When FeAsO4 (P21/c) is measured, the volume is 12.36 Å³/atom (diffraction). We ran r2SCAN meta-GGA on FeAsO4 in P3121 and found that its volume is 15 Å³/atom. We ran r2SCAN meta-GGA on monoclinic sodium scandium titanium oxide NaScTi2O6 in P2_1/m and found that its volume is 10 Å³/atom. When triclinic VFe2O3F3 in P1 is calculated with r2SCAN+U, the volume is 11 Å³/atom. We ran DFT (PBE) on orthorhombic barium palladium sulfide BaPdS2 in Cmcm and found that its volume is 26 Å³/atom. When CoRhGe in Cmcm is calculated with r2SCAN meta-GGA, the volume is 13 Å³/atom. When BaPS3 (P21/c) is measured, the volume is 25.44 Å³/atom (diffraction). When monoclinic BaPS3 in P2_1/c is calculated with r2SCAN meta-GGA, the volume is 26 Å³/atom. When rhombohedral thallium titanium fluoride TlTiF6 in R-3 is calculated with r2SCAN meta-GGA, the volume is 15 Å³/atom. When Mn2CoGe2 in I4/mmm is calculated with r2SCAN meta-GGA, the volume is 14 Å³/atom. Experimentally, LiBO2 (P21/c) has a volume of 9.26 Å³/atom (diffraction). We ran r2SCAN meta-GGA on tetragonal LiBO2 in P4_12_12 and found that its volume is 7 Å³/atom. Experimentally, Ni3TeO6 (R3) has a volume of 10.37 Å³/atom (292 K, diffraction). We ran r2SCAN+U on triclinic Ni3TeO6 in P1 and found that its volume is 11 Å³/atom. When trigonal platinum bismuth telluride Pt5Bi4Te2 in P-3m1 is calculated with r2SCAN+rVV10, the volume is 23 Å³/atom. We ran r2SCAN meta-GGA on tetragonal Sr-Hg-Tl-Sn compound Sr2Hg4TlSn in P4/mmm and found that its volume is 27 Å³/atom. We ran r2SCAN+rVV10 on monoclinic copper nickel sulfide CuNiS6 in P2/m and found that its volume is 17 Å³/atom. When rhombohedral nickel cobalt oxide NiCoO3 in R3 is calculated with r2SCAN+rVV10, the volume is 9 Å³/atom. When tetragonal Gd-Ag-Cd compound GdAg2Cd4 in I4/mmm is calculated with r2SCAN meta-GGA, the volume is 21 Å³/atom. When orthorhombic zirconium germanide ZrGe in Pnma is calculated with r2SCAN meta-GGA, the volume is 19 Å³/atom.